First-principles data

Within GGA-PBEsol, AlMo [Cmmm] (+4.5% uniaxial deformation along [100]) is found to have a calculated electronic band gap of 0.0 eV.
Within GGA-PBE, Nb$_2$Hf$_3$Ti$_2$C$_7$ [Imm2] (under an applied pressure of 10 GPa) is found to have a DOS near E$_F$ (about ±0.4 eV) of 0.237 states/eV per atom.
In the lab, InBr (Cmcm) shows a volume of 32.67 Å³/atom (diffraction). indium(I) bromide [Pm-3m] was studied in PET-OMAD-S (machine-learned potential), where its cell volume per atom equals 29 A^3/atom.
Within PBE+U, Rb2K2Co3O5 [P-1] is found to have a cell length a of 6.165 Å, a b lattice parameter of 8.761 Å and a length of lattice vector c of 8.927 Å.
Experiment gives unstrained SiO2 (amorphous, fused silica) a static permittivity of 4 (DC). Within GGA-PBE, β-cristobalite SiO2 [I-42d] (+1% biaxial strain in the (001) plane, other dimensions held) is found to have a static k value of 4.
CuTa [P4/mmm] was studied in GGA-PBEsol, where its bulk modulus K equals 196 GPa.
As measured, Ge (Fd-3m) has a highest zone-centre phonon of 301 cm⁻¹ (diamond type, Raman scattering). diamond-cubic Ge [Fd-3m] was studied in LAK (remark: without LO-TO splitting), where its highest Γ-point phonon frequency equals 291 1/cm.
Ba$_3$AsPO$_8$ [R3m] was studied in GLLB-SC (remark: doubtful), where its hole conductivity effective mass (directional harmonic mean) equals 2.865 m_e.
Within DFT-LDA, CoAl$_2$ [P4/mmm] is found to have a heat of formation of -0.5 eV atom⁻¹.
Within GGA-PBE, cubic PbTiO3 [Pm-3m] (remark: doubtful) is found to have a m$_e$* of 0.70 m_e.
Zr$_3$HfO$_8$ [I-42m] (+1% uniaxial deformation along [001]) was studied in GGA-PBE, where its avg. transverse strain ε$_T$ equals -0.094 %.
CrZrS$_2$ [Pmm2] was studied in MACE-MPA-0 (machine-learned potential) (remark: not the ground state), where its minimum optical phonon frequency ω$_{min}$ at the Γ point (imaginary modes negative) equals 61.02 1/cm.
Within PBE+U, Mg5Eu9Ni4 [P4/mmm] is found to have a heat of formation of 0.0 eV atom⁻¹.
Experiment gives unstrained BN (hexagonal, AA' stacking, P63/mmc) a highest zone-centre phonon of 1366 cm⁻¹ (Raman spectroscopy). Within GFN1-xTB (tight binding), w-boron nitride (+2% equibiaxial strain in (10-10), other strain components zero) (remark: without LO-TO splitting) is found to have a highest Γ-point phonon frequency of 1008 1/cm.
TiCsBr$_3$ [P6$_3$/mmc] (+1% (0001) biaxial strain) was studied in PW91, where its DOS near E$_F$ (about ±0.2 eV) equals 0.560 states/eV per atom and its degree of spin polarisation around E$_F$ equals 80.85 %.
As measured, unstrained TiN (B1, Fm-3m) has a Debye temperature of 636 K (calorimetric, computed per mole of metal atoms, not per mole of all atoms, low-temperature specific heat). As measured, unstrained TiN (cubic, Fm-3m) has a Poisson's ratio of 0.19. Within RPBE+SOC, TiN [Fm-3m] (on the lattice of ZrN) is found to have an elastic stiffness c44 of 119.2 GPa, a Poisson's ratio ν$_H$ in the Hill approximation of 0.152, a polycrystalline longitudinal sound velocity of 6.459 km/s, a S-wave velocity of the polycrystalline material of 4.137 km/s and a θ$_D$^el of 585.9 K.
Within HSE, a 2D sheet of Sc$_2$Bi$_2$SeTe$_5$ (remark: doubtful) is found to have an ionization potential (IP) of 5.5 eV.
MgZnF4 [Cmmm] was studied in SevenNet-l3i5 (machine-learned potential), where its minimum optical phonon frequency ω$_{min}$ at the Γ point (imaginary modes negative) equals 75.32 1/cm.
yavapaiite-type MoBaP$_2$O$_8$ (-1% (001) biaxial strain) was studied in GGA-PBEsol, where its total magnetic moment per atom equals 0.2 Bohr magnetons per atom.
In$_4$NAs$_2$Sb [Pmm2] was studied in r²SCAN, where its DOS near E$_F$ (about ±0.2 eV) equals 0.097 states/eV per atom.
Within r²SCAN, Al$_2$CoRu [P4/mmm] is found to have a minimum optical phonon frequency ω$_{min}$ at the Γ point (imaginary modes negative) of 186.9 1/cm.
When LaFeO3 (orthorhombic perovskite, Pnma) is measured, the saturation moment per atom is 0.0088 μB (single crystal, in a saturating field, weak ferromagnetic moment of canted antiferromagnet, bulk). lanthanum ferrite [R-3c] (ferromagnetic order) was studied in GGA-PBEsol, where its total magnetic moment per atom equals 0.6 Bohr magnetons per atom.
Within TPSS, Bi$_6$TeSe$_5$ [P3m1] is found to have a calculated electronic band gap of 0.0 eV.
tetragonal TbFe₄Ni₆Si₂ [P4/nmm] was studied in GGA-PBE, where its heat of formation equals -0.3 eV atom⁻¹.
MoVGe$_2$Si$_2$ [F222] was studied in PET-OMat-S (machine-learned potential), where its G$_{Hill}$ equals 109.8 GPa, its Young's modulus E in the Hill approximation equals 269.1 GPa, its Poisson's ratio ν$_H$ in the Hill approximation equals 0.225, its polycrystalline longitudinal sound velocity equals 6.759 km/s, its S-wave velocity of the polycrystalline material equals 4.025 km/s and its θ$_D$^el equals 547.5 K.
Be$_3$HgCdSe$_5$ [Imm2] (+2.4% uniaxial deformation along [100]) was studied in GLLB-SC, where its calculated electronic band gap equals 2.1 eV.
Within r²SCAN, Ru4Pt2NiAl7 [P4mm] (at 4 GPa) is found to have a cell volume per atom of 13 A^3/atom.
In experiments on CdF2 (Fm-3m), the electron mass is 0.4 m_e. CdF2 [P42/mnm] was studied in PBE+U, where its m$_e$* equals 0.43 m_e.
When PbS (Fm-3m) is measured, the volume is 25.98 Å³/atom (200 K, diffraction). galena (lead sulfide) [Fm-3m] (initial space group Pmmn) was studied in GGA-PBE, where its cell volume per atom equals 28 A^3/atom.
Within GGA-PBE, Au$_3$La$_2$Sb [Pmm2] (-0.5% (001) biaxial strain) is found to have a cell length a of 3.969 Å, a b lattice parameter of 4.611 Å, a length of lattice vector c of 8.479 Å, a mass per unit volume of 10.60 g/cm^3, a mean nearest-neighbour (NN) spacing of 2.928 Å and a minimum distance from Sb to its nearest neighbors of 2.740 Å.
NbTiPb$_2$Se$_6$ [P-3m1] was studied in GGA-PBE, where its heat of formation equals -0.6 eV atom⁻¹.
L12 PtCo$_3$ was studied in SevenNet-l3i5 (machine-learned potential), where its heat of formation equals -0.1 eV atom⁻¹.